DFT results

HSE06@PBE gives Rb2BrI (space group P4/mmm) a computed VBM–CBM gap of 4.14 eV.
DFT-PBEsol gives MoCoSi4 (space group R-3m, #166) (at a pressure of 1.5 GPa) a computed VBM–CBM gap of 0.00 eV.
WC gives Ru2ZrN3 (space group P-3m1, #164) a computed VBM–CBM gap of 0.00 eV.
Experimentally, SrSnO3 (Pnma) has a band gap of 3.9 eV (powder, 295 K, UV-Vis-NIR reflectance). GW (G0W0@PBE) predicts that cubic SrSnO3 (space group Pm-3m) has a computed VBM–CBM gap of 2.99 eV.
GW (G0W0@PBE) gives In2GaAl3N6 (space group P3m1, #156) (at a pressure of 10 GPa) a computed VBM–CBM gap of 2.17 eV.
Experimentally, GaN (2H, P63mc) has a band gap of 3.4 eV. DFT (r2SCAN) gives gallium nitride (space group R-3m, #166) a computed VBM–CBM gap of 1.15 eV.
hybrid DFT (HSE06) gives YScIn2N4 (space group Cm) (+1.5% shear strain between [001] and [010]) a computed VBM–CBM gap of 2.13 eV.
DFT-PBE gives Mg5Hg3S4Se4 (space group R3m, #160) (biaxially strained by +3% in the (0001) plane) (remark: doubtful: the gap is so narrow that the bands may be crossed or inverted) a computed VBM–CBM gap of 0.12 eV.
LAK predicts that LuInGa2O6 (space group P-3m1) has a computed VBM–CBM gap of 2.82 eV.
HSE06@PBE predicts that Cd2I3Cl (space group R-3m, #166) (biaxially strained by -0.8% in the (0001) plane) has a computed VBM–CBM gap of 2.68 eV.
HSE06@PBE gives InGa3Al2N6 (space group P-4m2) (-2.25% biaxial strain in the (110) plane, other dimensions held) a computed VBM–CBM gap of 2.73 eV.
DFT-PBE predicts that FePdPtNi (space group Pmmm, #47) has a computed VBM–CBM gap of 0.00 eV.
vdW-DF-C09 predicts that InGa2P3 (space group R3, #146) has a computed VBM–CBM gap of 0.83 eV.
In the lab, unstrained LiCl (rock-salt, Fm-3m) shows a band gap of 9.5 eV (approximate). PBE0 gives rock-salt LiCl (space group Fm-3m) (+1% biaxial strain in the (110) plane) a computed VBM–CBM gap of 8.57 eV.
DFT-PBEsol gives HfGeSi4N8 (space group Pm, #6) (under biaxial strain of +2.4% in the (001) plane, other dimensions fixed) a computed VBM–CBM gap of 2.75 eV.
DFT (LDA) predicts that WVS4 (space group P-6m2, #187) (biaxially strained by +3% in the (10-10) plane) has a computed VBM–CBM gap of 0.00 eV.